First-principles data

| Compound | Space group | System | Method | Remark | Result | lab value |
|---|---|---|---|---|---|---|
| orthorhombic Na₂RbH₃ | Immm, no. 71 | with the lattice vectors of CsNa₂H₃ | DFT-r2SCAN | - | nearest-neighbor distance averaged over all atoms 2.442 Å; mean distance between the rubidium site and the 8 closest atoms 3.237 Å | - |
| orthorhombic GaRu₃NbTi | Amm2, no. 38 | uniaxial ε_[001] = +3%, ε_⊥ = 0 | DFT-HSE06 | - | calculated band gap 0.00 eV | - |
| monoclinic Mo₂Ti₂N₃ | C2/m, no. 12 | - | DFT-PBEsol | - | bulk modulus 232 GPa | - |
| orthorhombic ZnCdTe₂ | Pmc2₁, no. 26 | - | DFT-HSE06 | - | calculated band gap 1.76 eV | - |
| hexagonal GaPd₂Sc | P6₃/mmc, no. 194 | - | MACE-MPA-0 (machine-learned potential) | - | G_H 35.96 GPa; aggregate Young's modulus Y (VRH) 97.37 GPa; C11 169.5 GPa; C12 88.01 GPa; C13 80.29 GPa; C33 164.9 GPa | - |
| rhombohedral Ca₃SeO₆ | R3̄, no. 148 | - | DFT-HSE06 | - | calculated band gap 4.90 eV | - |
| orthorhombic MgTe₂ | Pnnm, no. 58 | - | HISS+SOC | - | volume 30.2 Å^3/atom | MgTe2 (Pa-3): volume 28.89 Å³/atom (diffraction) |
| trigonal Bi₂Sn₃Se₆ | P3̄1m, no. 162 | - | HSEsol+SOC | - | volume 28.4 Å^3/atom | - |
| tetragonal MgO | P4₂/mnm, no. 136 | - | DFT-r2SCAN | - | highest Γ-point phonon frequency of the simulation cell 625.5 cm^-1 | - |
| orthorhombic Ta₄Ti₃ZrSi₄ | Amm2, no. 38 | - | TM | doubtful: it includes the strain energy of another functional's geometry | ΔH_mix relative to ZrTaSi (I4/mmm) and TiTaSi (I4/mmm) 14.44 meV atom⁻¹ | - |
| trigonal TiCdTeO₆ | P312, no. 149 | with the lattice vectors of MgTiTeO₆ | DFT-PBEsol | - | static relative permittivity 17.0 | - |
| orthorhombic B₂NP | Pmc2₁, no. 26 | - | DFT-PBEsol | - | calculated band gap 0.71 eV | - |
| orthorhombic AlVB | Cmcm, no. 63 | - | DFT-HSE06 | - | calculated band gap 0.00 eV | - |
| tetragonal Sn₅SSe₃Te | I4mm, no. 107 | with the lattice vectors of Pb₅SSe₃Te | HISS | - | calculated min. direct gap 0.552 eV | - |
| cubic InAuTi | F4̄3m, no. 216 | - | DFT-r2SCAN | - | ΔH_f -0.39 eV atom⁻¹ | - |
| rhombohedral Cu₃K₂CsAs₂ | R3̄m, no. 166 | under 8 GPa pressure | r²SCAN+SOC | - | volume 21.5 Å^3/atom | - |
| cubic Pb₅Sn₃ | P4̄3m, no. 215 | - | DFT-r2SCAN | - | mass density 7.321 g/cm³; nearest-neighbor distance averaged over all atoms 2.943 Å; a 6.810 Å; mean Sn–neighbor distance (4 nearest neighbors) 2.936 Å; mean Pb–neighbor distance (4 nearest neighbors) 2.956 Å | - |
| HfZrO4 | P21/m | on the lattice of HfTiO4 | DFT-r2SCAN | - | calculated band gap 5.31 eV | - |
| rhombohedral ZnHg₃CdS₅ | R3m, no. 160 | under 0.5 GPa pressure | DFT (LDA) | - | volume 23.2 Å^3/atom | - |
| trigonal Ga₃InP₄ | P3m1, no. 156 | (101̄0) in-plane biaxial strain of -3.6% | DFT-PBEsol | - | calculated min. direct gap 0.377 eV | - |
| LiAg3Ge2O6 | P21 | - | SevenNet-0 (machine-learned potential) | doubtful: the cell and its end members may not have kept one structure | ΔH_mix relative to Ag₂GeO₃ (P212121) and Li₂GeO₃ (P212121) 4.845 meV atom⁻¹ | - |
| MnGaGe | P4/nmm | -0.8% uniaxial strain along [100] | DFT-PBEsol | - | total magnetic moment per atom 0.57 μB per atom | unstrained MnGaGe (Cu2Sb type, P4/nmm): saturation moment per atom 0.553 μB |
| monoclinic Co₂Gd₂Si₃Ge₃ | C2, no. 5 | - | HISS | - | volume 16.2 Å^3/atom | - |
| orthorhombic GaTiSi | Cmcm, no. 63 | - | DFT-PBEsol | - | longitudinal acoustic velocity (polycrystalline average) 6.769 km s⁻¹; polycrystalline shear wave velocity 4.099 km s⁻¹; Debye temperature from elastic constants 550.8 K | - |